InGeTe₃ (R3̄); PET-MAD-S 1.6+D3(BJ) (machine-learned potential); lowest optical phonon at the zone centre (negative if imaginary): 39.43 cm⁻¹
Ni₂Co₃Mn₃ (Immm); PBEsol; volume: 10.9 Å³/atom
V₂SSe₃ (Pmm2); r2SCAN+rVV10; magnetic moment: 0.33 μB/atom
Cu₃Ni₃Ti₂ (R32); r2SCAN; volume: 12.2 Å³/atom
Ge₂SeTe (Pmn2₁); LDA; electron effective mass: 0.32 m_e
NbTe₃ (P2₁/m); r2SCAN+D3(BJ); volume: 27.2 Å³/atom
C₁₂H₈AuN₅O₃ (C2), +1.5% biaxial strain in the (001) plane, other dimensions held; r2SCANh; computed smallest direct gap: 2.261 eV
Pd₃Zr (Pm3̄m), on the lattice of YPd3; r2SCAN (remark: doubtful: differences from other cells or methods may come from unequal k-meshes, smearings or other settings); bulk modulus: 129 GPa
ZnLi₂GeSe₄ (Pmn2₁); PBEsol; hole mass (harmonic mean over directions): 0.523 m_e
Hg₃ZnMg₂Sr₂Si₄ (Cm); HSE06; volume: 22.1 Å³/atom
LaHBrI (P3̄m1); r2SCAN+D3(BJ); elastic constant C13: 6.86 GPa; elastic constant C33: 25.54 GPa; elastic constant C44: 6.46 GPa; Poisson's ratio (Hill average): 0.238
C2N4O4Te3 (C2/c), +2.4% uniaxial strain along [010]; r2SCAN+D3(BJ); energy relative to the unstrained cell: 1.349 meV/atom; uniaxial stress, positive in tension: 1.015 GPa
Sn₃Pd₂Co₆Sb (Pmm2); r2SCAN; magnetic moment: 0.75 μB/atom
PoBiBr (P3m1); MS1 (remark: doubtful: it includes the strain energy of another functional's geometry); formation energy: -0.41 eV/atom
Ni₂CrMg₅O₈ (P4/mmm); MACE-MPA-0 (machine-learned potential); elastic constant C44: 114.8 GPa; Poisson's ratio (Hill average): 0.236; longitudinal speed of sound in a polycrystal: 7.979 km/s; transverse speed of sound in a polycrystal: 4.691 km/s; elastic Debye temperature: 724.7 K
Ag₃Ru₄W (I4/mmm); r2SCAN; bulk modulus: 207 GPa
PbCd₃Te₄ (Pm3̄m); r2SCAN; computed band gap: 0.00 eV
ScLi₃As₂ (P3̄m1); HSE06 (remark: without LO-TO splitting); highest zone-center phonon: 476 cm-1
MnFe₂ (P3̄m1); MEAM (force field) (remark: without LO-TO splitting); highest zone-center phonon: 256 cm-1
PtSnO₄ (Cmmm), +1.5% biaxial strain in the (100) plane; HSEsol; computed band gap: 1.47 eV
Cu₂W₃Ta (Cmmm), +1.5% uniaxial strain along [010]; PBEsol; density of states within about 0.2 eV of the Fermi level: 0.672 states/eV per atom; energy relative to the unstrained cell: 2.603 meV/atom; uniaxial stress, positive in tension: 3.904 GPa
OsRb₃S₄ (I4/mmm); LAK; density of states within about 0.2 eV of the Fermi level: 0.599 states/eV per atom; spin polarisation near the Fermi level: 35.17 %; largest spin moment on one atom: 1.195 μB
LuOH (F4̄3m); r2SCAN; electron effective mass: 0.59 m_e
SiSSe (P222₁); LDA; energy relative to the Pmm2 order: -12.71 meV/atom
Tl₄Hg₂SeS (P2/m); PBEsol; bulk modulus: 21 GPa
Au₂VNb₃ (P1̄); r2SCAN; density: 11.86 g/cm³; mean distance to the nearest neighbour: 2.728 Å; lattice constant a: 5.518 Å; lattice constant b: 5.522 Å; lattice constant c: 7.115 Å
BiDy₂O₂ (I4/mmm), at 10 GPa; PBEsol; volume: 17.4 Å³/atom
HfTa2AlC4 (P1), P1 order with 58% unlike pairs; r2SCAN; formation energy: -0.61 eV/atom
Pb₇Nb₁₀ (P3̄1m), -2.4% biaxial strain in the (0001) plane, other dimensions held; HSE06; computed band gap: 0.00 eV
C₁₄H₁₄N₄O₆ (P1̄); PET-OMat-S+D3(BJ) (machine-learned potential); volume: 8.8 Å³/atom [experiment: volume = 8.87 Å³/atom (100 K, diffraction)]
Nb2Sn3S10 (C2/m), +4.5% shear strain between [010] and [100]; HSE06+D3(BJ); electron effective mass: 1.27 m_e
CrHfCN (P3m1); r2SCAN (remark: not the ground state); density: 9.935 g/cm³; mean distance to the nearest neighbour: 2.170 Å; lattice constant a: 3.039 Å; lattice constant c: 10.72 Å; mean distance from the Cr site to its 6 nearest neighbours: 2.127 Å